Neutral antisite Nb on the Al sublattice (NbAl) in full-Heusler NbFe2Al (supercell size: 32 atoms, reference: pure elements) was studied in SevenNet-0 (machine-learned potential), where its formation enthalpy equals 1.75 eV.
WMo2Si6 in C222, orthorhombic was studied in DFT-PBE, where its V/N equals 13.6 Å^3/atom.
Within DFT-PBEsol, a Pb atom occupying an In lattice site (PbIn) in GaInO3 in R3c, rhombohedral (25% Pb doping) (remark: doubtful: the moment doesn't fit the electron count, so bands are partly filled on this k-mesh) is found to have a total spin moment ms of the cell of 0.873 μ_B and a largest on-site spin moment of 0.189 μ_B.
ordered SrHf0.5Ti0.5O3 in Fm-3m, cubic was studied in DFT-PBE, where its theoretical density equals 6.275 g/cc, its mean nearest-neighbour (NN) spacing equals 2.157 Å, its unit-cell parameter a equals 8.076 Å, its mean interatomic distance between titanium and its 6 nearest neighbouring atoms equals 1.971 Å and its mean interatomic distance between hafnium and its 6 nearest neighbouring atoms equals 2.067 Å.
Within DFT (LDA), a neutral W vacancy (next to 3 C and 3 N) in NbW2C2N in P3m1 (24-atom cell, from the pure elements) is found to have a formation enthalpy of 5.67 eV.
MgTiNi2Bi2 in R3m, rhombohedral was studied in PW91 (remark: doubtful: the gap is so narrow that the bands may be crossed or inverted), where its calculated smallest valence-to-conduction band gap at the same k-point equals 0.503 eV.
Si2CGe (11-20) in P3m1, trigonal (8.5 Å slab) was studied in PET-OMat-S (machine-learned potential), where its surface formation energy equals 0.28 J m-2.
Neutral antisite Sn on the Ge sublattice (SnGe) in HfSnGe2O8 in C222, orthorhombic (supercell size: 36 atoms, reference: pure elements) was studied in DFT-PBEsol (remark: doubtful: it includes the strain energy of another functional's geometry), where its formation enthalpy equals -0.34 eV.
A neutral K vacancy defect (VK) (8-fold site) in K2PO3F (dipotassium fluorophosphate) in Pnma, orthorhombic (calculated in a cell of 28 atoms) was studied in DFT-PBEsol (remark: doubtful), where its total spin moment ms of the cell equals 0.164 μ_B and its largest on-site spin moment equals 0.075 μ_B.
Within DFT-PBEsol, a thin film exposing the (10-10) face of GaP (gallium monophosphide) (about 10 Å thick, with antimony in place of the outermost phosphorus) (remark: doubtful) is found to have a DOS within ~0.2 eV of EF of 0.136 states/eV per atom.
A neutral In vacancy defect (VIn) (site 3 of 4) in ordered In0.8Al0.2P0.2As0.8 in Cm, monoclinic (calculated in a cell of 30 atoms) was studied in DFT-r2SCAN (remark: doubtful: the moment doesn't fit the electron count, so bands are partly filled on this k-mesh), where its total spin moment ms of the cell equals 1.667 μ_B and its largest on-site spin moment equals 0.212 μ_B.
Within DFT-PBEsol, half-Heusler DyPtBi (110) (4.7 Å slab) is found to have a DOS within ~0.2 eV of EF of 2.382 states/eV per atom, a degree of spin polarisation around EF of -82.73 % and a largest on-site spin moment of 4.580 μ_B.
Experiment gives bulk Sb2Se3 (orthorhombic, Pnma) a smallest direct gap of 1.17 eV (298 K). Within DFT (LDA), an ultrathin sheet of Sb2Se3 (diantimony triselenide) in Pnma, orthorhombic (number of layers: 1) is found to have a calculated smallest valence-to-conduction band gap at the same k-point of 0.871 eV.
Within DFT-PBE, a Ni atom occupying a Zn lattice site (NiZn) (site 2 of 6) in ordered Mg0.25Zn0.75O in Pm, monoclinic (sublattice concentration 1/12) is found to have a total spin moment ms of the cell of 2.062 μ_B and a largest on-site spin moment of 1.623 μ_B.
An ultrathin sheet of Mo3Te2Se4 was studied in DFT-PBE (remark: doubtful: it includes the strain energy of another functional's geometry), where its E_mix (reference: MoTe2 and MoSe2 sheets of the same type) equals 7.066 meV/atom.
Within PET-MAD-S 1.6 (machine-learned potential), the (100) surface of Sn2SSe in Pmn21 (6.2 Å film) is found to have a surface formation energy of 0.51 J m-2.
When GaS (P63/mmc) is measured, the ionisation energy is 6.5 eV. Within r2SCAN+D4, an ultrathin sheet of GaS (gallium monosulfide) in R-3m, rhombohedral (thickness of 3 layers) is found to have an ionization potential (IP) of 5.98 eV.
Measurements on MoTe2 (2H, P63/mmc) find an optical gap of 0.96 eV (few layers, film, 3 layers, 8 K, FTIR transmittance). An ultrathin sheet of 3R-molybdenum(IV) telluride (thickness of 2 layers) was studied in HSE06@PBE, where its calculated energy band gap equals 1.49 eV.
ordered MgGe0.5Si0.5N2 in P21, monoclinic was studied in DFT (LDA), where its effective mass of electrons equals 0.32 mₑ.
Within LAK, VNbO5 in P2/m (remark: doubtful) is found to have an effective mass of electrons of 1.43 mₑ.
Within RPBE, the neutral Pb self-interstitial (Pb_i) in Pb2SnS2Se in P3m1, trigonal (supercell size: 24 atoms, reference: pure elements) (remark: doubtful: it includes the strain energy of another functional's geometry) is found to have a formation enthalpy of 3.72 eV.
Within DFT-PBE, a neutral O vacancy (3-fold site) in Ag2O3 in Fdd2 (30-atom cell, Ag-rich) is found to have a formation enthalpy of 1.09 eV.
Within DFT-r2SCAN, CoNi3Si8 in Pmmm is found to have a DOS within ~0.4 eV of EF of 0.156 states/eV per atom.
Within DFT (LDA), WMo5 (100) in P2/m, monoclinic (10.8 Å slab) is found to have a DOS within ~0.2 eV of EF of 0.610 states/eV per atom.
Within DFT-PBE, AuCoAs2 in P-3m1, trigonal is found to have a stiffness matrix element C13 of 75.58 GPa, a stiffness matrix element C33 of 192.8 GPa, a stiffness matrix element C44 of 4.25 GPa and a Voigt-Reuss-Hill Poisson ratio ν_VRH of 0.448.
Within rev-vdW-DF2, LiSc2Ga2 in P4/mbm, tetragonal is found to have a DOS within ~0.2 eV of EF of 0.752 states/eV per atom.
An As atom occupying a Te lattice site (AsTe) (site 3 of 3) in a sheet of ordered AlTe0.5Se0.5 (16.7% As doping) was studied in HSE03, where its calculated widest band gap in the vicinity of the Fermi level equals 1.253 eV, its calculated ε(lowest unoccupied) − ε(highest occupied) equals 0.639 eV, its total spin moment ms of the cell equals 1 μ_B and its largest on-site spin moment equals 0.275 μ_B.
As measured, WS2 (R3m) has an optical gap of 2.02 eV (film, 1 layer, photoluminescence band centre). Within DFT (LDA), an ultrathin sheet of 3R-tungsten(IV) sulfide (thickness of 5 layers) is found to have a calculated energy band gap of 0.86 eV.
W (wolfram) was studied in SCAN, where its DOS within ~0.4 eV of EF equals 0.415 states/eV per atom.
Within DFT-PBE, the (010) face of Au2O3 (gold sesquioxide) in Fdd2, orthorhombic (6.4 Å slab) (remark: doubtful: it includes the strain energy of another functional's geometry) is found to have a surface formation energy of 1.08 J m-2.
Within PET-MAD-S 1.6 (machine-learned potential), ThRu3B2 in P6/mmm, hexagonal is found to have a stiffness matrix element C44 of 95.25 GPa, a Voigt-Reuss-Hill Poisson ratio ν_VRH of 0.281, an aggregate compressional wave velocity VP of 5.748 km s⁻¹, a shear sound speed (polycrystalline) of 3.173 km s⁻¹ and an elastic Debye temperature θD of 441.8 K.
Cs2SBr3I3 in R3m, rhombohedral was studied in DFT (LDA), where its directional harmonic mean hole mass ⟨1/mh*⟩⁻¹ equals 0.853 mₑ.